Calculated properties

Compound & Symmetry & Case & Functional & Result & experiment \\
\hline
orthorhombic BaY$_2$MnO$_5$ & No. 71 & uniaxially strained by +1.6% along [100], zero transverse strain & GGA-PBEsol & calculated VBM–CBM gap 0.00 eV & - \\
InAlP2 & P-4m2 & -3% uniaxial strain along [001] & GW (G0W0 from PBE) & calculated VBM–CBM gap 2.20 eV & Al0.5In0.5P (alloy, F-43m): smallest direct gap 2.69 eV (film, 5 K) \\
rock-salt MgSe & Fm-3m & - & MACE-MPA-0 (machine-learned potential) & mean atomic volume 20.8 Å³ per atom & - \\
HfSeO & - & atomically thin sheet & GGA-PBEsol & unit-cell parameter a 3.414 Å; mean nearest-neighbour (NN) spacing 2.293 Å; height difference Δz between the highest and lowest atoms 2.534 Å; d$_{min}$(Hf–first shell) 2.126 Å; largest Hf–ligand distance in the first coordination shell 2.126 Å & - \\